First-principles data

Within PBEsol, δ-tungsten mononitride is found to have a bulk modulus of 406 GPa. In experiments on it, the bulk modulus is 342 GPa (powder, hydrostatic volume compression). PbGe<sub>7</sub> (Pmm2, No. 25) was studied in LDA, where its bulk modulus equals 64 GPa. Hf2TiCrN4 (P2/m) was studied in MACE-MPA-0 (machine-learned potential), where its bulk modulus equals 214 GPa. In<sub>3</sub>N<sub>2</sub>As (P3m1, No. 156) was studied in PBE, where its bulk modulus equals 81 GPa. IrNiSi2 (Pmn21) was studied in PET-OMat-S (machine-learned potential), where its bulk modulus equals 186 GPa. Within PBEsol, Sn2Si7C (P1) (remark: doubtful: it relaxed to a cell whose proportions differ from the given one's by over 8%) is found to have a bulk modulus of 84 GPa. Within PBEsol, Zn<sub>3</sub>S<sub>2</sub>Se (Imm2, No. 44) is found to have a bulk modulus of 74 GPa. ScGa<sub>3</sub>Al<sub>2</sub>N<sub>6</sub> (P3m1, No. 156) was studied in PET-MAD-S 1.6 (machine-learned potential), where its bulk modulus equals 185 GPa. SbBiSe2Te (R3m) was studied in PBE+D3(BJ), where its bulk modulus equals 40 GPa. When SbBiSe2Te (alloy, R-3m) is measured, the bulk modulus is 46.5 GPa (high-pressure X-ray diffraction). Within PBEsol, Pb<sub>3</sub>Si (P-4m2, No. 115) is found to have a bulk modulus of 37 GPa. Fe2PtNi (Cmmm) was studied in EAM (force field), where its bulk modulus equals 172 GPa. Within PBE, MgZn<sub>2</sub>S<sub>2</sub>Te (Imm2, No. 44) is found to have a bulk modulus of 54 GPa. Y2Ge2O7 (C2/m) (on the lattice of Y2Si2O7) was studied in PET-OMAD-S (machine-learned potential), where its bulk modulus equals 141 GPa. Within MACE-MPA-0 (machine-learned potential), ordered Ga0.25In0.25Al0.5N (P2/m, #10) is found to have a bulk modulus of 232 GPa. AgCoAl (R3m, No. 160) was studied in EAM (force field) (remark: doubtful: it relaxed to a cell whose proportions differ from the given one's by over 8%), where its bulk modulus equals 126 GPa. B1 yttrium monosulfide was studied in optB88-vdW, where its bulk modulus equals 100 GPa. As measured, YS (Fm-3m) has a bulk modulus of 93 GPa.